DFT results

Q: What does HSE06 hybrid DFT give for Al2CS [I-42d]?
A: The computed direct band gap is 2.53 eV.

Q: What does Boltzmann equation in the hybrid HSE06 give for alpha-Al2O3 (temperature: 300)?
A: The mean phonon thermal conductivity at 300 K from Boltzmann transport with the HSE06 hybrid functional is 35.72 W/m·K, the κ_L along the lowest-κ direction at 300 K (HSE06, BTE) is 34.53 W/m·K, the ratio of maximum to minimum directional lattice thermal conductivity at 300 K from the Boltzmann transport equation with HSE06 is 1.10, the mean relative phonon linewidth at 300 K (BTE, HSE06) is 0.74 % and the ratio of coherences' conductivity κ_C to total lattice thermal conductivity at 300 K (Boltzmann equation, HSE06) is 1.73 %.
As measured, it has a thermal conductivity of 30 W/(m K) (hexagonal).

Task: estimate the r2SCAN+rVV10 result for Cr3 Si1 Ta2 [P6_3/mmc, No. 194].
Answer: elastic shear modulus 149 GPa and modulus of elasticity in tension 376 GPa

Task: estimate the r2SCAN+U, with HSE06's ε∞ result for Ca1 Cu1 Ge2 O6 [C2/c, No. 15].
Answer: low-frequency dielectric constant 10

Task: estimate the rev-vdW-DF2 result for Pb1 Se1 [Cmcm, No. 63].
Answer: volume per atom 29 Å³ per atom
When Pb1 Se1 (Fm-3m) is measured, the volume is 28.67 Å³/atom (298 K, diffraction).

Q: What does an optimally tuned hybrid with spin-orbit coupling give for Zn4TeSe3 [P-43m]?
A: The computed band gap is 2.4 eV.

Q: What does derived from AMSET without the carriers' screening of phonons (r2SCAN's bands fitted to HSE06's, with spin-orbit coupling), and from the phonons' Boltzmann equation (r2SCAN) give for Nb2 Pd3 Se8 [Pbam, No. 55]?
A: The peak p-type ZT at 300 K with the calculated lattice thermal conductivity is 0.0487.

Task: estimate the r2SCAN meta-GGA result for Ba1 N1 [C2/m, No. 12].
Answer: ρ(300 K) for 8 nm × 8 nm wire (r2SCAN, SOC-corrected where applicable) 53.2 μΩ-cm, r2SCAN Drude scattering time τ of electrons at 300 K, including any SOC correction 8.0 fs, Ziman resistivity ρ_e-ph at T = 77 K (r²SCAN plus SOC correction, if any) 12.59 μΩ-cm, plasma frequency ω_p (r²SCAN, with any spin-orbit correction) 2.87 eV, (1/ρ)(dρ/dT) of the phonon-limited resistivity at 300 K in r2SCAN with any SOC correction 0.378 % per K and resistivity anisotropy ρ_max/ρ_min 7.58

Q: What does r2SCAN meta-GGA give for the (110) facet of Nb4 O15 Sr3 Ti1 [Pc, No. 7]?
A: The E_surf is 1.1 J m⁻².

Task: estimate the r2SCAN+DMFT at 600 K with a fixed double counting, paramagnetic, from the conductivity under 0.5 eV result for Al2 Fe3 Ge1 [P6_3/mmc, No. 194].
Answer: DMFT plasma frequency from the optical conductivity below 0.5 eV 3.71 eV

Task: estimate the r2SCAN+rVV10 result for B1 Li1 S3 [Pnma, No. 62].
Answer: volume per atom 16 Å³ per atom

Task: estimate the r2SCAN meta-GGA result for the (11-2) facet of Co13 Ir2 [P-1, No. 2].
Answer: E_surf 2.3 J m⁻²